{"formula": "Co2PSb", "sg": "P-6m2", "xc": "r2SCAN meta-GGA", "electronic density of states near the Fermi level (within about 0.2 eV) [states/eV per atom]": 0.610, "mean Fermi speed [10⁵ m/s]": 4.806}
{"formula": "zinc-blende cadmium sulphide", "sg": "F-43m", "xc": "DFT-LDA", "mean atomic volume [Å^3/atom]": 24, "measured": "volume = 24.81 Å³/atom (diffraction)"}
{"formula": "BaCaTi2O6", "sg": "Fm-3m", "case": "on the lattice of BaSrTi2O6", "xc": "HSE06 hybrid DFT", "calculated min. direct gap [eV]": 3.296}
{"formula": "WMoN2", "sg": "Imm2", "case": "-0.5% uniaxial strain along [010]", "xc": "DFT (PBEsol)", "mean atomic volume [Å^3/atom]": 10}